{"formula": "r-BN", "sg": "R3m", "case": "at 4.5 GPa", "xc": "hybrid DFT (HSE06)", "calculated smallest direct gap [eV]": 6.170, "measured": "BN (hexagonal layered, P63/mmc): smallest direct gap 6.36 eV (film, 300 K, photocurrent excitation spectroscopy)"}
{"formula": "ordered Ba0.25Sr0.75O", "sg": "Pm-3m, no. 221", "xc": "hybrid DFT (HSE06)", "calculated smallest direct gap [eV]": 3.915, "harmonic average of the effective mass of holes over crystal directions [m0]": 0.844}
{"formula": "LiH3O2", "sg": "C2/m", "case": "+1.5% biaxial strain in the (001) plane", "xc": "rev-vdW-DF2", "calculated smallest direct gap [eV]": 4.937}
{"formula": "CdIn4Se7", "sg": "C2/c, no. 15", "xc": "rMS-RPBEl", "calculated smallest direct gap [eV]": 0.526}
{"formula": "PAt3", "sg": "R-3, no. 148", "case": "under biaxial strain of +1.5% in the (0001) plane", "xc": "HSE06+D3(BJ)", "calculated smallest direct gap [eV]": 2.161}
{"formula": "Cs2NiBrCl5", "sg": "I4mm, no. 107", "case": "under biaxial strain of -1.2% in the (001) plane", "xc": "hybrid DFT (HSE06)", "calculated smallest direct gap [eV]": 1.871, "E_strained − E_unstrained [meV per atom]": 0.633, "average in-plane stress (tensile positive) [GPa]": -0.231}
{"formula": "SnSi5Ge6", "sg": "C222", "xc": "vdW-DF3-opt2", "calculated smallest direct gap [eV]": 0.498}
{"formula": "Sb2S2Se", "sg": "R3m", "xc": "rev-vdW-DF2", "calculated smallest direct gap [eV]": 0.316, "measured": "Sb2S2Se (alloy, Pnma): band gap 1.42 eV (film, optical transmission)"}
{"formula": "Au2HgSiS3Te", "sg": "Cm, no. 8", "xc": "hybrid DFT (HSE06)", "calculated smallest direct gap [eV]": 0.991}
{"formula": "C20H18", "sg": "C2, no. 5", "case": "under 4.5 GPa pressure", "xc": "HSE06+D3(BJ)", "calculated smallest direct gap [eV]": 3.948}
{"formula": "B2Al3AsSb4", "sg": "Cm, no. 8", "xc": "hybrid DFT (HSE06)", "calculated smallest direct gap [eV]": 0.467}
{"formula": "TlC4O2F2", "sg": "P-1, no. 2", "case": "under uniaxial strain of +1.5% in the [010] direction, other dimensions fixed", "xc": "hybrid DFT (HSE06)", "remark": "doubtful: it relaxed to a cell whose proportions differ from the given one's by over 8%", "calculated smallest direct gap [eV]": 4.565, "E_strained − E_unstrained [meV per atom]": -0.148, "uniaxial tensile stress (negative in compression) [GPa]": 0.266}
{"formula": "Sr2YO3F", "sg": "P4/nmm, no. 129", "xc": "CAM-B3LYP", "calculated smallest direct gap [eV]": 7.642}
{"formula": "Mg2YSbO6", "sg": "R3, no. 146", "case": "at the lattice parameters of Mg2YBiO6", "xc": "rSCAN", "calculated smallest direct gap [eV]": 4.136}
{"formula": "C10H10F6IN2P", "sg": "C2/m, no. 12", "case": "under biaxial strain of -1% in the (100) plane", "xc": "CAM-B3LYP", "calculated smallest direct gap [eV]": 7.788}
{"formula": "PbCdSTe", "sg": "R3m, no. 160", "case": "under 0.5 GPa pressure", "xc": "hybrid DFT (HSE06)", "calculated smallest direct gap [eV]": 1.172}
{"formula": "Mg2Be3Se4Te", "sg": "Imm2, no. 44", "xc": "hybrid DFT (HSE06)", "calculated smallest direct gap [eV]": 2.644}
{"formula": "Y2Ga4ScAlN8", "sg": "Amm2, no. 38", "xc": "HLE16", "calculated smallest direct gap [eV]": 2.816}
{"formula": "barium metastannate", "sg": "R-3, no. 148", "case": "under 5 GPa pressure", "xc": "mBEEF", "calculated smallest direct gap [eV]": 4.109, "measured": "BaSnO3 (cubic perovskite, Pm-3m) at ambient pressure: smallest direct gap 3.57 eV (single crystal, 300 K, STEM-EELS)"}
{"formula": "C4H12Br6O4Ta2", "sg": "P-1", "case": "-4.5% biaxial strain in the (001) plane, other dimensions held", "xc": "DD-RSH-CAM", "calculated smallest direct gap [eV]": 4.919}
{"formula": "C7H4NiO2S7", "sg": "C2/c, no. 15", "case": "under 1 GPa pressure", "xc": "HSE06+D3(BJ)", "calculated smallest direct gap [eV]": 0.838}
{"formula": "hafnium(IV) sulfide", "case": "2D sheet", "xc": "DFT-LDA", "calculated smallest direct gap [eV]": 1.896}
{"formula": "Al2In2PAsSb2", "sg": "Amm2, no. 38", "xc": "r2SCAN50", "calculated smallest direct gap [eV]": 2.761}
{"formula": "Nb4Ir4Ga2BiSb", "sg": "I-4, no. 82", "xc": "DFT (PBEsol)", "calculated smallest direct gap [eV]": 0.348}
{"formula": "scheelite-type lutetium vanadate", "case": "under biaxial strain of -1.2% in the (110) plane", "xc": "hybrid DFT (HSE06)", "calculated smallest direct gap [eV]": 4.060, "measured": "unstrained LuVO4 (I41/amd): band gap 3.76 eV (optical absorption)"}
{"formula": "rutile magnesium difluoride", "xc": "hybrid DFT (HSE06)", "calculated smallest direct gap [eV]": 9.471, "measured": "band gap 12.4 eV (reflectance)"}
{"formula": "tungsten(VI) sulfide", "sg": "Pbcn, no. 60", "xc": "LDA+SOC", "calculated smallest direct gap [eV]": 0.574}
{"formula": "In6WO12", "sg": "R-3", "case": "+2.4% uniaxial strain along [0001]", "xc": "HSE06@PBE", "calculated smallest direct gap [eV]": 3.569}
{"formula": "C8H26Al2N4", "sg": "P-1, no. 2", "case": "under 6 GPa pressure", "xc": "evGW@r2SCAN", "calculated smallest direct gap [eV]": 6.910}
{"formula": "BaP", "sg": "P-6m2, no. 187", "xc": "PBE0", "calculated smallest direct gap [eV]": 2.005}
{"formula": "PtZnPb2O6", "sg": "R3, no. 146", "xc": "mTASK", "calculated smallest direct gap [eV]": 1.093}
{"formula": "Rb2Cd2PAs", "sg": "P3m1", "xc": "HSE12s", "calculated smallest direct gap [eV]": 0.330}